lithium scandium iron germanide (LiScFe2Ge2) in Pmn21; r2SCAN; max. atomic moment 2.73 μB; volume magnetization μ0M 0.00 T; abs((N_↑ − N_↓)/(N_↑ + N_↓)) at EF 0.0 %; FM stabilisation energy against the most favourable competing order -76 meV per magnetic atom
Fe-Co compound Fe3Co2 in Pnma; PBE; max. atomic moment 2.74 μB; volume magnetization μ0M 2.31 T; abs((N_↑ − N_↓)/(N_↑ + N_↓)) at EF 45 %; FM stabilisation energy against the most favourable competing order 108 meV per magnetic atom; vs expt.: Fe3Co2 (Im-3m): saturation magnetisation = 2.45 T (film, electrodeposited with 3 g/L reducer additive, unannealed, under 0.8% boron, VSM)
V-Mo-Zn-Al compound V2Mo3Zn8Al7 in I4/mmm; r2SCAN; max. atomic moment 0.64 μB; volume magnetization μ0M 0.00 T; abs((N_↑ − N_↓)/(N_↑ + N_↓)) at EF 0.0 %; FM stabilisation energy against the most favourable competing order -10 meV per magnetic atom
Ta-Mn-Zn compound Ta4Mn2Zn13 in P4mm; r2SCAN (remark: the magnetic order is undecided); max. atomic moment 3.67 μB; volume magnetization μ0M 0.00 T; abs((N_↑ − N_↓)/(N_↑ + N_↓)) at EF 0.0 %; FM stabilisation energy against the most favourable competing order -4 meV per magnetic atom
VAu in P4/mmm; PBE; max. atomic moment 1.64 μB; volume magnetization μ0M 0.00 T; abs((N_↑ − N_↓)/(N_↑ + N_↓)) at EF 0.0 %; FM stabilisation energy against the most favourable competing order -219 meV per magnetic atom
barium manganese copper germanide (BaMnCu3Ge3) in P4/nmm; r²SCAN+rVV10; max. atomic moment 4.00 μB; volume magnetization μ0M 0.00 T; abs((N_↑ − N_↓)/(N_↑ + N_↓)) at EF 0.0 %; FM stabilisation energy against the most favourable competing order -48 meV per magnetic atom
rhombohedral lanthanum nickel manganite; r²SCAN+U; max. atomic moment 2.73 μB; volume magnetization μ0M 0.50 T; vs expt.: La2NiMnO6 (P21/c): net moment = 0.495 μB/atom (roughly, at 5 K, from the saturation magnetisation, on a polycrystal); La2NiMnO6 (double perovskite): ordered moment = 3 μB (ceramic, for Mn, neutron diffraction)
La-Mn-Pb compound LaMnPb in P4/nmm; r2SCAN; max. atomic moment 4.26 μB; volume magnetization μ0M 0.00 T; abs((N_↑ − N_↓)/(N_↑ + N_↓)) at EF 0.0 %; FM stabilisation energy against the most favourable competing order -110 meV per magnetic atom
titanium vanadium oxide (TiV2O3) in P4/mmm; r2SCAN; max. atomic moment 0.93 μB; volume magnetization μ0M 0.00 T; abs((N_↑ − N_↓)/(N_↑ + N_↓)) at EF 0.0 %; FM stabilisation energy against the most favourable competing order -38 meV per magnetic atom
gold molybdenum fluoride (AuMoF8) in I-4m2; r²SCAN+U; max. atomic moment 0.54 μB; volume magnetization μ0M 0.00 T; FM stabilisation energy against the most favourable competing order -29 meV per magnetic atom
CoFe5O8 in P2/c; r²SCAN+U; max. atomic moment 3.96 μB; volume magnetization μ0M 0.55 T; FM stabilisation energy against the most favourable competing order -204 meV per magnetic atom
EuBe2N2 in I4/mcm; r2SCAN; max. atomic moment 6.74 μB; volume magnetization μ0M 1.43 T; abs((N_↑ − N_↓)/(N_↑ + N_↓)) at EF 98 %; FM stabilisation energy against the most favourable competing order 2 meV per magnetic atom
potassium vanadium oxide (KV4O10) in C2/m; r²SCAN+U (remark: the magnetic order is undecided); max. atomic moment 0.29 μB; volume magnetization μ0M 0.06 T; abs((N_↑ − N_↓)/(N_↑ + N_↓)) at EF 100 %; FM stabilisation energy against the most favourable competing order 0.0 meV per magnetic atom
gadolinium tantalum germanide (GdTa2Ge2) in P4/mmm; r2SCAN; max. atomic moment 7.11 μB; volume magnetization μ0M 0.85 T; abs((N_↑ − N_↓)/(N_↑ + N_↓)) at EF 3 %; FM stabilisation energy against the most favourable competing order 1 meV per magnetic atom
scandium nickel silicide (Sc6NiSi2) in P-62m; PBE; max. atomic moment 0.25 μB; volume magnetization μ0M 0.17 T; abs((N_↑ − N_↓)/(N_↑ + N_↓)) at EF 66 %; FM stabilisation energy against the most favourable competing order 7 meV per magnetic atom
Rb2RhCl6 in Fm-3m; r²SCAN+rVV10; max. atomic moment 0.55 μB; volume magnetization μ0M 0.05 T; abs((N_↑ − N_↓)/(N_↑ + N_↓)) at EF 100 %; FM stabilisation energy against the most favourable competing order 7 meV per magnetic atom
barium cobalt osmium oxide (Ba2CoOsO6) in C2/m; r2SCAN (remark: the magnetic order is undecided); max. atomic moment 2.69 μB; volume magnetization μ0M 0.00 T
strontium nickel oxide (Sr8Ni8O23) in P1; r²SCAN+U; max. atomic moment 0.76 μB; volume magnetization μ0M 0.00 T; FM stabilisation energy against the most favourable competing order -31 meV per magnetic atom
potassium europium tantalum oxide (K3Eu2TaO6) in C2/m; r2SCAN; max. atomic moment 6.66 μB; volume magnetization μ0M 0.84 T; FM stabilisation energy against the most favourable competing order 1 meV per magnetic atom
thallium manganese aluminum oxide (TlMn3AlO8) in Cm; r²SCAN+rVV10; max. atomic moment 2.47 μB; volume magnetization μ0M 0.00 T; FM stabilisation energy against the most favourable competing order -22 meV per magnetic atom
magnesium titanium vanadium nitride (Mg3Ti4V2N9) in I41/a; r2SCAN; max. atomic moment 1.29 μB; volume magnetization μ0M 0.00 T; abs((N_↑ − N_↓)/(N_↑ + N_↓)) at EF 0.0 %; FM stabilisation energy against the most favourable competing order -93 meV per magnetic atom
nickel cobalt fluoride (NiCoF6) in P21/c; r²SCAN+U; max. atomic moment 1.70 μB; volume magnetization μ0M 0.39 T; FM stabilisation energy against the most favourable competing order 14 meV per magnetic atom
MnHF in Pmn21; r2SCAN; max. atomic moment 3.84 μB; volume magnetization μ0M 0.00 T; FM stabilisation energy against the most favourable competing order -119 meV per magnetic atom
zinc manganese fluoride (ZnMnF6) in R-3; r²SCAN+U; max. atomic moment 2.51 μB; volume magnetization μ0M 0.37 T; FM stabilisation energy against the most favourable competing order 1 meV per magnetic atom; vs expt.: saturation moment per atom = 0.359 μB (LiSbF6 type, 4.2 K, magnetization vs 1/H)